Computed values

We ran r²SCANh on CoF2 [P42/mnm] and found that its calculated direct gap E_g,dir is 3.729 eV and its largest single-site spin moment (m_max) is 2.774 μB. Experimentally, it has an ordered moment of 2.57 μB (for Co, at a low temperature).

We ran PET-OMat-S (machine-learned potential) on GaAl3Ta2Sc2Si4 [C2, #5] (ε_biax = -2% in the (001) plane) and found that its atomic volume is 16.0 A^3/atom.

We ran MEAM (force field) on fcc Cu and found that its polycrystalline shear modulus in the Voigt-Reuss-Hill approximation is 51.51 GPa, its E_Hill is 137.9 GPa, its C11 is 176.4 GPa, its C12 is 125.2 GPa, its C44 is 82.07 GPa and its Hill-averaged Poisson ratio is 0.339. Measurements on Cu (Fm-3m) find a shear modulus of 48 GPa (bulk), a Young's modulus of 117 GPa (bulk material), a C11 of 169 GPa (fcc), a C12 of 121.4 GPa (fcc), a C44 of 74.64 GPa (fcc, 300 K, electromagnetic acoustic resonance) and a Poisson's ratio of 0.35 (298 K).

We ran PET-OMat-S (machine-learned potential) on Cd2RuLi [Fm-3m, #225] and found that its bulk elastic modulus is 86 GPa.

When ZrHf3O8 [C2/m, #12] (ε_biax = -2% in the (001) plane) is calculated with LDA, the calculated direct gap E_g,dir is 3.782 eV.

When CaI2 [Pnnm, #58] (+1.6% uniaxial strain parallel to [010]) is calculated with r²SCAN, the static dielectric constant ε_0 is 7.2.

When PbTiBr6 [P312] is calculated with rev-vdW-DF2, the C33 is 21.22 GPa, the C44 is 3.14 GPa and the Hill-averaged Poisson ratio is 0.328.

We ran GGA-PBEsol on GeSiO4 [Cmmm] (+0.8% biaxial strain in the (001) plane) and found that its maximum distance from Si to its first-shell neighbors is 1.818 Å and its strain along the (001) plane normal is -0.446 %.

We ran GGA-PBEsol on NiPd2AuSi4 [Pm, #6] and found that its E_form is -0.41 eV atom⁻¹.

We ran PET-OMAD-S (machine-learned potential) on Ca2ZnO2Cl2 [I4/mmm] (at 10 GPa) and found that its atomic volume is 14.4 A^3/atom.

We ran PBE+U on MnTl6O4 [P63mc, #186] and found that its E_form is -0.94 eV atom⁻¹.

We ran GGA-PBE on NbTiO4 [P-4m2, #115] (in the unit cell of ScNbO4) and found that its density of electronic states g(E) within roughly 0.2 eV on either side of the Fermi level is 0.641 states/eV per atom, its spin polarization ratio near the Fermi energy is 88.92 % and its largest single-site spin moment (m_max) is 0.484 μB.

We ran GFN1-xTB (tight binding) on Ga2In3AsN6 [P3m1, #156] and found that its atomic volume is 15.1 A^3/atom.

We ran LDA on cinnabar-type HgTe (+1% biaxial strain in (0001), no Poisson relaxation) (remark: doubtful: it relaxed to a cell whose proportions differ from the given one's by over 8%) and found that its E_strain is 1.790 meV/atom and its avg. in-plane stress (+ = tension) is 1.043 GPa.

We ran r²SCAN on NiAs-type BiNi [P63/mmc, #194] (-2% uniaxial strain parallel to [0001]) (remark: without LO-TO splitting) and found that its highest-frequency Γ mode without LO–TO splitting is 227 1/cm.

When a 2D slab of PbGeSe2Te is calculated with LDA (remark: doubtful), the E_vac − E_F is 5.93 eV.

When InBP2 [P-4m2, #115] (ε_biax = +3% in the (001) plane) is calculated with GGA-PBEsol, the calculated band gap E_g is 0.00 eV.

When wurtzite BeTe is calculated with HSE06@PBE, the calculated direct gap E_g,dir is 3.558 eV. In experiments on BeTe (zinc blende, F-43m), the smallest direct gap is 4.1 eV (300 K, optical reflection).

When Ir2NbHfO8 [C2/m, #12] is calculated with GGA-PBEsol, the atomic volume is 11.3 A^3/atom.

We ran GGA-PBEsol on NaCl-type YAs (-0.75% uniaxial strain parallel to [001]) and found that its wavenumber of the lowest-lying optical phonon at the Brillouin zone centre (negative if imaginary) is 189.0 1/cm.

We ran rVV10 on C15 V2Zr and found that its density of electronic states g(E) within roughly 0.2 eV on either side of the Fermi level is 2.021 states/eV per atom.

We ran r²SCAN on post-perovskite MgNaF3 (Cmc2₁ starting structure) and found that its atomic volume is 10.9 A^3/atom. In the lab, MgNaF3 (Pnma) shows a volume of 11.20 Å³/atom (175 K, diffraction).

We ran LDA on WSTe [P-6m2, #187] and found that its atomic volume is 20.3 A^3/atom.

We ran MACE-MPA-0 (machine-learned potential) on Zn2NCl [P-4m2, #115] and found that its atomic volume is 18.0 A^3/atom.

We ran SevenNet-0 (machine-learned potential) on H2HgSnO4 [Pmc21, #26] (ε_biax = -1% in the (001) plane) and found that its E_strain is 1.056 meV/atom and its avg. in-plane stress (+ = tension) is -1.478 GPa.

We ran LDA on a sheet of Hf2MoSnS8 (remark: doubtful) and found that its E_vac − E_F is 6.02 eV.

We ran GGA-PBEsol on CdPt2Sr2 [Immm, #71] and found that its atomic volume is 24.2 A^3/atom. As measured, CdPt2Sr2 (Immm) has a volume of 24.86 Å³/atom (293 K, diffraction).

We ran MACE-MPA-0 (machine-learned potential) on InSi2TaO8 [I-4m2, #119] and found that its E_form is -2.63 eV atom⁻¹.

When In4GaP5 [I-4m2] is calculated with PET-OMAD-S (machine-learned potential) (remark: without LO-TO splitting), the highest-frequency Γ mode without LO–TO splitting is 338 1/cm.

We ran EAM (force field) on NiCuAl2 [P2/m] (+0.5% biaxial strain in the (001) plane) (remark: doubtful: it relaxed to a cell whose proportions differ from the given one's by over 8%) and found that its atomic volume is 14.3 A^3/atom.

We ran rev-vdW-DF2 on Sn2TiSe6 [P-3m1, #164] (remark: doubtful: it includes the strain energy of another functional's geometry) and found that its E_form is -0.57 eV atom⁻¹.

We ran HSE06@PBE on SiGe [I-4m2, #119] (+2% uniaxial strain parallel to [110]) and found that its calculated direct gap E_g,dir is 0.999 eV.